Simulation summary

Task: estimate the DFT-r2SCAN result for Bi2 Cu2 O2 Se1 Te1 in P4mm.
Answer: V/N 18.4 Å3/atom

Q: What does r²SCAN+rVV10 give for Cs2 Pt3 Se4 in Fmmm?
A: The V/N is 28.5 Å3/atom.

Task: estimate the DFT-r2SCAN result for Hg1 Na1 O4 P1 in Cmcm.
Answer: V/N 12.7 Å3/atom

In experiments on Al2 Ge2 O7 (C2/c), the volume is 11.39 Å³/atom (diffraction).
Task: estimate the DFT-r2SCAN result for Al2 Ge2 O7 in P21/c.
Answer: V/N 11.4 Å3/atom